Within SevenNet-0 (machine-learned potential), In2GaScO6 [R3, #146] is found to have a modulus of rigidity (Hill average) of 55.81 GPa, an E_VRH of 145.4 GPa, an elastic stiffness constant C11 of 247.4 GPa, an elastic stiffness constant C12 of 116.5 GPa, an elastic stiffness constant C13 of 65.26 GPa and an elastic stiffness constant C33 of 159.8 GPa.
Within PET-OMat-S (machine-learned potential), In2Au3Ag3 [Pmm2, #25] (remark: doubtful: it relaxed to a cell whose proportions differ from the given one's by over 8%) is found to have a modulus of rigidity (Hill average) of 14.89 GPa, an E_VRH of 42.02 GPa, a maximum zone-centre vibrational frequency of the computational cell of 166.1 cm-1, a Hill-averaged Poisson ratio of 0.411, a polycrystalline P-wave velocity of 2.857 km s⁻¹ and a transverse acoustic velocity v_T in polycrystalline form of 1.110 km s⁻¹.
Within GGA-PBEsol, Ag3LiH4F8 [R-3m, #166] is found to have a modulus of rigidity (Hill average) of 5.90 GPa, an E_VRH of 16.93 GPa, an elastic stiffness constant C11 of 47.72 GPa, an elastic stiffness constant C12 of 35.03 GPa, an elastic stiffness constant C13 of 39.67 GPa and an elastic stiffness constant C33 of 78.00 GPa.
Within MACE-MPA-0 (machine-learned potential), ordered PtGe0.5Si0.5 [Pmn2_1, #31] is found to have a modulus of rigidity (Hill average) of 53.78 GPa and an E_VRH of 146.0 GPa.
Within MACE-MPA-0 (machine-learned potential), CdZn3Mg2O6 [Cm, #8] is found to have a modulus of rigidity (Hill average) of 34.92 GPa, an E_VRH of 94.90 GPa, a maximum zone-centre vibrational frequency of the computational cell of 553.6 cm-1 and an excess enthalpy over a mechanical mixture of Cm MgZn2O3 and Cm MgCd2O3 of 14.59 meV/atom.
MoNbTi2Zr4Si8 [Cm, #8] was studied in PET-MAD-S 1.6 (machine-learned potential), where its modulus of rigidity (Hill average) equals 96.74 GPa, its E_VRH equals 239.3 GPa, its maximum zone-centre vibrational frequency of the computational cell equals 464.4 cm-1 and its excess enthalpy over a mechanical mixture of Pm Zr2TiMoSi4 and Pm Zr2TiNbSi4 equals -2.166 meV/atom.
Within MACE-MPA-0 (machine-learned potential), MnFeGaBi [Pmn21] is found to have a modulus of rigidity (Hill average) of 24.08 GPa and an E_VRH of 63.52 GPa.
ordered In0.5Al0.5P [Cm, #8] was studied in PET-MAD-S 1.6 (machine-learned potential), where its modulus of rigidity (Hill average) equals 37.71 GPa, its E_VRH equals 96.20 GPa, its Hill-averaged Poisson ratio equals 0.276, its hardness (Vickers, empirical estimate) equals 5.694 GPa, its polycrystalline P-wave velocity equals 5.746 km s⁻¹ and its transverse acoustic velocity v_T in polycrystalline form equals 3.198 km s⁻¹.
In experiments on HgSe (F-43m), the shear modulus is 14.8 GPa (isotropic average of measured elastic constants), the C11 is 69 GPa (0 K, 10 MHz ultrasonic pulse-echo), the C12 is 46.4 GPa (ultrasonic), the C44 is 22 GPa (at 300 K, by pulse-echo sound-velocity measurements) and the Poisson's ratio is 0.361 (isotropic average of measured elastic constants). Within PET-MAD-S 1.6 (machine-learned potential), zinc-blende HgSe [F-43m] is found to have a modulus of rigidity (Hill average) of 12.63 GPa, an E_VRH of 34.70 GPa, an elastic stiffness constant C11 of 54.32 GPa, an elastic stiffness constant C12 of 41.79 GPa, an elastic stiffness constant C44 of 20.11 GPa and a Hill-averaged Poisson ratio of 0.374.
BeGeAs2 [I-42d, #122] was studied in PET-OMat-S (machine-learned potential), where its modulus of rigidity (Hill average) equals 48.88 GPa, its E_VRH equals 118.0 GPa, its elastic stiffness constant C11 equals 113.2 GPa, its elastic stiffness constant C12 equals 45.14 GPa, its elastic stiffness constant C13 equals 42.31 GPa and its elastic stiffness constant C33 equals 116.9 GPa.
Within SevenNet-0 (machine-learned potential), MgCd2Zn3O6 [P31m] is found to have a modulus of rigidity (Hill average) of 32.01 GPa, an E_VRH of 87.83 GPa, a maximum zone-centre vibrational frequency of the computational cell of 537.6 cm-1, an excess enthalpy over a mechanical mixture of P3m1 CdZnO2 and P3m1 MgZnO2 of -4.740 meV/atom, a Hill-averaged Poisson ratio of 0.372 and a polycrystalline P-wave velocity of 5.380 km s⁻¹.
Al2Ga2InYN6 [P1, #1] was studied in MACE-MPA-0+D3(BJ) (machine-learned potential), where its modulus of rigidity (Hill average) equals 72.22 GPa, its E_VRH equals 187.9 GPa, its maximum zone-centre vibrational frequency of the computational cell equals 720.0 cm-1, its Hill-averaged Poisson ratio equals 0.301, its polycrystalline P-wave velocity equals 6.903 km s⁻¹ and its transverse acoustic velocity v_T in polycrystalline form equals 3.686 km s⁻¹.
Within rigid-ion Morse (force field), Al4ZnMgO8 [F-43m, #216] is found to have a modulus of rigidity (Hill average) of 83.64 GPa, an E_VRH of 222.6 GPa, a maximum zone-centre vibrational frequency of the computational cell of 951.4 cm-1, an excess enthalpy over a mechanical mixture of Fd-3m ZnAl2O4 and Fd-3m MgAl2O4 of 0.031 meV/atom, a Hill-averaged Poisson ratio of 0.331 and a polycrystalline P-wave velocity of 8.946 km s⁻¹.
Al2Ga4P3SbAs2 [Cm, #8] was studied in GFN1-xTB (tight binding), where its modulus of rigidity (Hill average) equals 31.95 GPa, its E_VRH equals 82.24 GPa, its maximum zone-centre vibrational frequency of the computational cell equals 375.5 cm-1, its Hill-averaged Poisson ratio equals 0.287, its hardness (Vickers, empirical estimate) equals 4.825 GPa and its polycrystalline P-wave velocity equals 5.076 km s⁻¹.
Within GGA-PBE, CdLi4Na2Cl8 [I4/mmm, #139] is found to have a modulus of rigidity (Hill average) of 12.25 GPa, an E_VRH of 31.47 GPa, a maximum zone-centre vibrational frequency of the computational cell of 308.5 cm-1, a Hill-averaged Poisson ratio of 0.284, a polycrystalline P-wave velocity of 4.054 km s⁻¹ and a transverse acoustic velocity v_T in polycrystalline form of 2.226 km s⁻¹.
Ga2AlInSc4N8 [P2/m, #10] was studied in PET-OMAD-S (machine-learned potential), where its modulus of rigidity (Hill average) equals 129.9 GPa, its E_VRH equals 314.3 GPa and its maximum zone-centre vibrational frequency of the computational cell equals 679.9 cm-1.
Within MACE-MPA-0 (machine-learned potential), HfScGaAl [Imma] is found to have a modulus of rigidity (Hill average) of 57.39 GPa, an E_VRH of 142.6 GPa, a maximum zone-centre vibrational frequency of the computational cell of 296.8 cm-1, a Hill-averaged Poisson ratio of 0.242, a polycrystalline P-wave velocity of 4.865 km s⁻¹ and a transverse acoustic velocity v_T in polycrystalline form of 2.837 km s⁻¹.
Co3Ti3GeSi2 [P-6, #174] was studied in MACE-MPA-0 (machine-learned potential), where its modulus of rigidity (Hill average) equals 75.19 GPa, its E_VRH equals 198.9 GPa, its elastic stiffness constant C11 equals 264.9 GPa, its elastic stiffness constant C12 equals 121.8 GPa, its elastic stiffness constant C13 equals 166.0 GPa and its elastic stiffness constant C33 equals 244.1 GPa.
Bi3Tl2Pt4I3 [Cm, #8] was studied in PET-MAD-S 1.6+D3(BJ) (machine-learned potential), where its modulus of rigidity (Hill average) equals 12.50 GPa, its E_VRH equals 32.85 GPa and its Hill-averaged Poisson ratio equals 0.314.
Within PET-OMat-S+D3(BJ) (machine-learned potential), Sb4SeS3I4 [Pm, #6] is found to have a modulus of rigidity (Hill average) of 13.11 GPa, an E_VRH of 32.65 GPa, a maximum zone-centre vibrational frequency of the computational cell of 311.0 cm-1, an excess enthalpy over a mechanical mixture of Pnma SbSeI and Pnma SbSI of 1.997 meV/atom and a Hill-averaged Poisson ratio of 0.245.
Within GGA-PBEsol, ScInGa2O6 [R3] is found to have a modulus of rigidity (Hill average) of 75.25 GPa, an E_VRH of 198.3 GPa, an elastic stiffness constant C11 of 325.0 GPa, an elastic stiffness constant C12 of 165.5 GPa, an elastic stiffness constant C13 of 110.5 GPa and an elastic stiffness constant C33 of 243.7 GPa.
Ni6PtPdCo6Fe2 [I-42m, #121] was studied in PET-OMat-S (machine-learned potential), where its modulus of rigidity (Hill average) equals 84.61 GPa, its E_VRH equals 218.9 GPa, its maximum zone-centre vibrational frequency of the computational cell equals 268.5 cm-1, its excess enthalpy over a mechanical mixture of P-4m2 FeCo3PtNi3 and P-4m2 FeCo3PdNi3 equals -1.682 meV/atom, its Hill-averaged Poisson ratio equals 0.293 and its polycrystalline P-wave velocity equals 5.366 km s⁻¹.
Within GGA-PBEsol, SnGe2N4 [P2_1/m, #11] is found to have a modulus of rigidity (Hill average) of 54.47 GPa, an E_VRH of 146.8 GPa, a maximum zone-centre vibrational frequency of the computational cell of 881.4 cm-1 and an excess enthalpy over a mechanical mixture of P63/m Sn3N4 and P63/m Ge3N4 of 34.87 meV/atom.
Within PET-MAD-S 1.6 (machine-learned potential), SnPdAuIn [P3m1, #156] is found to have a modulus of rigidity (Hill average) of 23.59 GPa, an E_VRH of 65.06 GPa, an elastic stiffness constant C11 of 113.6 GPa, an elastic stiffness constant C12 of 96.47 GPa, an elastic stiffness constant C13 of 56.92 GPa and an elastic stiffness constant C33 of 157.3 GPa.